Task: estimate the DFT (r2SCAN) result for PtAgCuAl (Pmmm).
Answer: electronic density of states near the Fermi level (within about 0.2 eV) 0.339 states/eV per atom and average vF 7.815 10⁵ m/s

Task: estimate the DFT (LDA) result for Mn₅Fe₄Rh (P4/mmm).
Answer: electronic density of states near the Fermi level (within about 0.2 eV) 1.273 states/eV per atom, spin polarisation in the vicinity of the Fermi level 53.50 % and largest atomic spin magnetic moment 2.312 μB

Q: What does DFT-PBEsol give for ordered ScSe₀.₂S₀.₈ (Immm) (uniaxial strain ε = -1.5% along [100])?
A: The electronic density of states near the Fermi level (within about 0.2 eV) is 0.530 states/eV per atom, the ΔE vs. the undeformed cell is 1.292 meV per atom and the applied uniaxial stress (σ > 0 for tension) is -1.555 GPa.

Q: What does DFT-PBEsol give for Ni3AuO (Pm-3m)?
A: The electronic density of states near the Fermi level (within about 0.2 eV) is 1.117 states/eV per atom, the isotropic shear modulus μ (Hill approximation) is 54.34 GPa, the Young's modulus E in the Hill approximation is 150.1 GPa, the elastic stiffness c11 is 308.4 GPa, the elastic stiffness c12 is 160.9 GPa and the elastic stiffness c44 is 44.22 GPa.

Q: What does DFT-PBEsol give for TiTa₂W₆ (P3̄1m)?
A: The electronic density of states near the Fermi level (within about 0.2 eV) is 0.678 states/eV per atom.

Q: What does DFT (r2SCAN) give for Ti₃W₂ (R3̄m)?
A: The electronic density of states near the Fermi level (within about 0.2 eV) is 1.050 states/eV per atom.

Q: What does DFT-PBEsol give for MoZr₂TiN₂ (Amm2)?
A: The electronic density of states near the Fermi level (within about 0.2 eV) is 0.580 states/eV per atom.

Q: What does mBEEF give for CoIrGe2 (P21) (+0.8% uniaxial strain along [001])?
A: The electronic density of states near the Fermi level (within about 0.2 eV) is 0.323 states/eV per atom.

Q: What does hybrid DFT (HSE06) give for Mo₃Al (Fm3̄m)?
A: The electronic density of states near the Fermi level (within about 0.2 eV) is 0.603 states/eV per atom and the average vF is 5.908 10⁵ m/s.

Task: estimate the rev-vdW-DF2 result for WHfS₂Se₂ (P3m1).
Answer: electronic density of states near the Fermi level (within about 0.2 eV) 0.275 states/eV per atom

Q: What does rev-vdW-DF2 give for Nb2MoSe6 (C2/m) (remark: doubtful)?
A: The electronic density of states near the Fermi level (within about 0.2 eV) is 0.324 states/eV per atom.

Q: What does DFT (r2SCAN) give for BaMn₂Ge₂ (I4/mmm) ((001) plane strained biaxially by -1%)?
A: The electronic density of states near the Fermi level (within about 0.2 eV) is 0.723 states/eV per atom, the spin polarisation in the vicinity of the Fermi level is 0.78 % and the largest atomic spin magnetic moment is 2.909 μB.
Experiment gives unstrained BaMn2Ge2 (I4/mmm) an ordered moment of 3.66 μB (for Mn, 2 K, neutron powder diffraction).

Task: estimate the mBEEF result for CoCuInSb (P2/m) (+1.6% [010] uniaxial strain, lateral dimensions fixed).
Answer: electronic density of states near the Fermi level (within about 0.2 eV) 0.469 states/eV per atom

Q: What does mBEEF give for MgSc₂Rh (P4/mmm)?
A: The electronic density of states near the Fermi level (within about 0.2 eV) is 0.707 states/eV per atom.

Q: What does MS1 give for Ba₂Cu₂NiO₂Se₂ (I4/mmm)?
A: The electronic density of states near the Fermi level (within about 0.2 eV) is 0.295 states/eV per atom.

Q: What does optB86b-vdW give for Nb4Mo3Ni2 (P-3m1)?
A: The electronic density of states near the Fermi level (within about 0.2 eV) is 1.145 states/eV per atom.